DFT results

Formula & Space group & Case & Functional & Result & expt. \\
\hline
hcp zinc metal & #194 & uniaxially strained by +2% along [0001] & PBE & average DOS within approximately ±0.2 eV of the Fermi level 0.193 states/eV per atom; uniaxial stress σ (positive in tension) 2.317 GPa & - \\
CuAu-ordered Ga$_{0.5}$Al$_{0.5}$N & - & - & HSE06@PBE & calculated bandgap 3.95 eV & - \\
gray tin (elemental tin) & - & - & PBEsol & average DOS within approximately ±0.2 eV of the Fermi level 0.068 states/eV per atom; Hill shear modulus 22.06 GPa; Young's modulus E in the Hill approximation 56.31 GPa; C11 62.39 GPa; C12 31.73 GPa; C44 28.15 GPa & C11 69 GPa (gray tin, 300 K), C12 29 GPa (diamond), C44 36.2 GPa (inelastic neutron scattering); Sn (tetragonal (white tin), I41/amd): Young's modulus 53 GPa; Sn (tetragonal, I41/amd): shear modulus 20.38 GPa (polycrystal) \\
PbSb$_2$Te$_4$ & #166 & +4.5% biaxial strain in (0001), no Poisson relaxation & r2SCAN+rVV10 & calculated E$_g$^dir 0.501 eV & - \\